Simulation summary

HSE06 gives CuSi₂N₃ in Cmc2₁, orthorhombic a formation enthalpy of -0.82 eV/atom.
r2SCAN gives Si₃Te₂O₁₂ in R3̄, rhombohedral a ρ of 3.92 g/cm^3, a decomposition energy ΔEd (compound minus competing phases) of 42 meV per atom and an energy of cohesion of 5.09 eV/atom.
r2SCAN predicts that Zr₄Mg₃LiN₈ in P4̄m2, tetragonal has a compression modulus of 185 GPa.
r2SCAN gives Ba3Ga2Ge4 in P31m a compression modulus of 46 GPa.
a model fitted to full electron-phonon transport (PBEsol, on bands fitted to HSE06's, with spin-orbit coupling) predicts that CdZn3Se4 in P-43m has an optimal orientation-averaged p-type S²σ from a model fitted to full e-ph matrix elements of 9.2 μW/(cm K²).
HSE06 gives MoSe₂ (molybdenum diselenide) in P31m, trigonal a calculated smallest valence-to-conduction band separation at the same k-point of 0.90 eV and a calculated SOC-corrected band gap of 0.47 eV. In the lab, MoSe2 (P63/mmc) shows a smallest direct gap of 1.47 eV (single crystal, optical absorption). In the lab, MoSe2 (layer-type, P63/mmc) shows a band gap of 1.1 eV.
time-dependent r²SCAN predicts that Os₆RuW in P6̄m2, hexagonal has an energy loss at the strongest EEL peak by time-dependent density functional theory of 30.5 eV.
r2SCAN gives La₂Ge₃Te₅Se₅ in Pmn2₁, orthorhombic (wavelength: 633, thickness: 10) a minimum plasma frequency over polarization directions of 0.04 eV, a principal plasma energy ratio ħω_p,mid/ħω_p,max of 0.90, a R(633 nm) of 36 %, a localised surface plasmon Q factor (−ε1/ε2) for 633 nm light of 0.00, a color coordinate L* of 65 and an a* of 4.